| Crystal | Symmetry | System | observed | Method | Remark | Result |
|---|---|---|---|---|---|---|
| monoclinic HfO₂ | No. 14 | (010) face, 5.2 Å film | - | DFT (PBE) | doubtful: it includes the strain energy of another functional's geometry | surface energy 2.56 J/m² |
| In1 Sb1 Se1 Te2 | No. 160 | - | - | PET-OMAD-S+D3(BJ) (machine-learned potential) | - | lowest optical phonon at the zone centre (negative if imaginary) 58.10 cm⁻¹ |
| InAl4N5 | C2/m | - | Al0.8In0.2N (alloy, P63mc): band gap = 4.44 eV (film, in the basal plane, 300 K, spectroscopic ellipsometry) | AM05 | - | theoretical band gap 2.79 eV |
| Ba2 Cu2 La1 O8 Ta1 | No. 123 | neutral Ta_Cu center, 28-atom cell, from the pure elements | - | r2SCAN meta-GGA | doubtful: it includes the strain energy of another functional's geometry | formation energy -3.89 eV |